Q: What does HSE06 give for Zn4SiGeO8 in C2/m?
A: The calculated direct gap E_g,dir is 3.691 eV and the median energy of optical transitions is 12.65 eV.

Task: estimate the DD-RSH-CAM result for CsCdBiBr6 in P-31c, trigonal.
Answer: calculated direct gap E_g,dir 5.752 eV

Q: What does DD-RSH-CAM give for β-PbO in Pbcm, orthorhombic?
A: The calculated direct gap E_g,dir is 3.559 eV.
Measurements on PbO (P4/nmm) find a smallest direct gap of 2.84 eV (300 K, optical absorption).

Task: estimate the evGW0@PBEsol result for Zn3P2O8 in P-1, triclinic (-1.5% uniaxial strain parallel to [010]).
Answer: calculated direct gap E_g,dir 6.441 eV

Task: estimate the rev-vdW-DF2 result for C2H9N5S7 in P-1, triclinic.
Answer: calculated direct gap E_g,dir 0.776 eV

Q: What does HSEsol give for YSc2Al2N5 in R3m, rhombohedral?
A: The calculated direct gap E_g,dir is 2.317 eV.

Task: estimate the B3LYP result for TlVN2 in Fd-3m, cubic.
Answer: calculated direct gap E_g,dir 1.633 eV, G_H 30.61 GPa, E_Hill 84.41 GPa, C11 141.2 GPa, C12 103.6 GPa and C44 42.44 GPa

Q: What does r²SCAN0 give for B6NP4As in P3m1?
A: The calculated direct gap E_g,dir is 1.870 eV.

Q: What does evGW@r²SCAN give for AlHfTaO6 in P4_2nm, tetragonal?
A: The calculated direct gap E_g,dir is 5.196 eV.

Q: What does SOGGA give for I2Br in C2, monoclinic (-0.5% uniaxial strain parallel to [100])?
A: The calculated direct gap E_g,dir is 1.520 eV.

Task: estimate the r2SCAN result for Au2AlInS4 in P2221 (on the lattice of Au2ScInS4).
Answer: calculated direct gap E_g,dir 1.036 eV

Q: What does HSE06+D3 give for C4Br4S3 in P-1, triclinic ((010) biaxial strain, ε = +1.5%)?
A: The calculated direct gap E_g,dir is 2.797 eV.

Q: What does PBEsol0 give for chalcopyrite ZnGeAs2 in I-42d, tetragonal ((100) biaxial strain, ε = +3%)?
A: The calculated direct gap E_g,dir is 1.061 eV.
Experiment gives unstrained ZnGeAs2 (I-42d) a band gap of 1.15 eV.

Q: What does HSE06+D3 give for C20H8Se2 in P2_1/c, monoclinic?
A: The calculated direct gap E_g,dir is 2.573 eV and the directionally averaged hole effective mass (harmonic mean) is 3.392 m₀.

Task: estimate the LDA result for KSbF6 in Fm-3m (+0.5% uniaxial strain along [001]).
Answer: calculated direct gap E_g,dir 5.781 eV

Task: estimate the GW (G0W0@PBEsol) result for C2H8ClNOPb in P-1, triclinic.
Answer: calculated direct gap E_g,dir 4.329 eV

Q: What does v2-sregTM give for HgP2 in P6_3/mmc, hexagonal?
A: The calculated direct gap E_g,dir is 0.267 eV.

Q: What does HSE06 give for Pb3SnSeTe2S in Pmm2, orthorhombic ((001) biaxial strain, ε = +1.6%)?
A: The calculated direct gap E_g,dir is 0.492 eV, the strain energy E_s is 4.449 meV/atom and the average in-plane stress (σ_xx + σ_yy)/2 (tensile > 0) is 1.388 GPa.

Task: estimate the HSE06 result for Cs2SiCl5Br in I4mm, tetragonal.
Answer: calculated direct gap E_g,dir 4.334 eV and directionally averaged hole effective mass (harmonic mean) 1.813 m₀

Q: What does LDA give for MgSn5O6 in P4mm, tetragonal (3 GPa)?
A: The calculated direct gap E_g,dir is 1.497 eV.

Q: What does vdW-DF-cx give for ZnCs2CdF6 in P4/mmm (at 3 GPa)?
A: The calculated direct gap E_g,dir is 4.699 eV.

Q: What does r²SCAN0 give for LiC2Se2 in C2/m, monoclinic?
A: The calculated direct gap E_g,dir is 2.342 eV.

Q: What does LDA (VWN) give for Rb3RhH6 in Fm-3m, cubic?
A: The calculated direct gap E_g,dir is 2.800 eV.

Task: estimate the HSE06+D3 result for TiW2O8 in P-3m1, trigonal (constrained to the ZrW2O8 lattice).
Answer: calculated direct gap E_g,dir 3.915 eV and directionally averaged hole effective mass (harmonic mean) 3.632 m₀